We ran HSE06 on CaFeOS in P2₁ and found that its unit-cell parameter a is 3.773 Å, its unit-cell parameter b is 5.765 Å, its c-axis length is 6.838 Å, its density is 3.344 g/cm^3, its average nearest-neighbor distance is 2.145 Å and its angle β between the conventional lattice vectors a and c is 106.0 degrees.
When Rb₂NaAlCl₆ in Fm3̄m is calculated with PBEsol, the energy at which optical absorption first reaches 10 per micrometre is 5.962 eV, the optical reflectivity at a wavelength of 589 nm is 8.219 %, the refractive index at a wavelength of 589 nm is 1.804, the imaginary part of the refractive index at 589 nm is 0.000, the refractive index at a wavelength of 193 nm is 2.209 and the imaginary part of the refractive index at 193 nm is 0.166.
We ran r²SCAN+SOC on HfZrSnC in P6̄m2 and found that its E_form is -0.89 eV atom⁻¹.
We ran PBEsol on Ta4Mo3 in R-3m (remark: without LO-TO splitting) and found that its maximum zone-center phonon frequency (no LO-TO splitting) is 231 cm^-1.
We ran PBEsol on BaSr₂CaTe₄ in P2/m (remark: doubtful) and found that its effective mass of electrons is 0.34 mₑ.
When YCu₄Ga₂ in I4/mmm is calculated with PET-OMat-S (machine-learned potential), the VRH shear modulus G is 42.11 GPa, the Hill-averaged Young's modulus is 111.0 GPa, the c11 is 174.3 GPa, the c12 is 72.17 GPa, the c13 is 55.15 GPa and the c33 is 198.8 GPa.
We ran PET-OMat-S (machine-learned potential) on Hg₂Zn₃S₂Te₃ in R3m (biaxially strained by +0.5% in the (101̄0) plane) and found that its minimum optical phonon frequency ω_min at the Γ point (imaginary modes negative) is 18.63 cm^-1.
We ran MACE-MPA-0 (machine-learned potential) on BaAuO₂ in P6₃/mmc (+3.38% shear, axes [0001] and [112̄0]) (remark: without LO-TO splitting) and found that its maximum zone-center phonon frequency (no LO-TO splitting) is 649 cm^-1.
When NiAs-type TiAs in P6₃/mmc (pressure: 6 GPa) is calculated with r²SCAN, the resistivity–mean free path product in the basal plane is 16.73 10⁻¹⁶ Ω m² and the ρ0λ along c is 8.931 10⁻¹⁶ Ω m².
When HgPbZn₃S₃Te₂ in Cm (in the unit cell of CdHgZn₃S₃Te₂) is calculated with vdW-DF-cx, the calculated band-gap energy is 0.98 eV.
When HfSiO₄ in I4₁/amd (biaxially strained by +1% in the (100) plane) is calculated with r²SCAN, the minimum optical phonon frequency ω_min at the Γ point (imaginary modes negative) is 146.3 cm^-1, the average κL at 300 K is 17.10 W/(m·K), the κL (⊥ c, 300 K) is 16.74 W/(m·K), the lattice thermal conductivity κL along c at 300 K is 17.81 W/(m·K) and the orientation-averaged phonon thermal conductivity at 300 K for isotopically pure material is 17.21 W/(m·K). As measured, unstrained HfSiO4 (I41/amd) has a thermal conductivity of 13.3 W/(m K) (polycrystal, 97.6% dense, 303 K, laser flash and hot disk).
We ran PBEsol on La₄Pt₂Si₅Ge in Fmm2 and found that its longitudinal sound speed in the polycrystalline material is 4.822 km/s, its polycrystalline transverse sound velocity is 2.716 km/s and its elastic-constant Debye temperature TD is 323.5 K.
When AlGaSb₂O₈ in P2 is calculated with PET-OMat-S (machine-learned potential), the average volume per atom is 10.7 Å3/atom.
When Cd2Hg2ZnSe5 in R3m (+1.2% biaxial strain in the (10-10) plane) is calculated with r²SCAN0, the calculated direct band gap is 1.366 eV, the strain energy per atom is 1.992 meV per atom and the half-trace of the in-plane stress tensor (compression negative) is 0.974 GPa.
When SiSn in Cm (at 6 GPa) is calculated with r²SCAN+SOC, the near-Fermi-level density of states (DOS, window half-width ≈ 0.2 eV) is 0.044 states/eV per atom.
We ran HISS on Sn₂MnTe₄ in C2/m (remark: doubtful: it relaxed to a cell whose proportions differ from the given one's by over 8%) and found that its calculated band-gap energy is 0.72 eV.
When TaZrCN in Pmm2 is calculated with PBEsol, the elastic-constant Debye temperature TD is 574.5 K.
When PbZnTe₂ in P4̄m2 (in the unit cell of HgZnTe₂) is calculated with HSE06, the average nearest-neighbor distance is 2.713 Å and the average nearest-neighbor distance at the 4-coordinate Pb site is 2.962 Å.
When Li₂CdSiSe₂Te₂ in Fmm2 is calculated with LDA (remark: doubtful), the static k value is 9.5.
We ran MACE-MPA-0 (machine-learned potential) on BaB₂GeO₆ in R3̄ ([0001] axis strained uniaxially by +1.5%) and found that its strain energy per atom is 0.584 meV per atom and its uniaxial stress σ (positive in tension) is 1.041 GPa.
We ran TPSSh on Rb2PbO3 in Cmc21 and found that its calculated direct band gap is 2.484 eV.
When BaCaZn₂Ge₂ in P3̄m1 is calculated with BEEF-vdW, the calculated band-gap energy is 0.00 eV.
We ran MEAM (force field) on V₅Ni in P2/m (biaxially strained by +1.5% in the (001) plane) and found that its strain energy per atom is 5.375 meV per atom and its half-trace of the in-plane stress tensor (compression negative) is 4.269 GPa.
When La₂Se₃ in R3̄c is calculated with r²SCAN, the average volume per atom is 33.7 Å3/atom.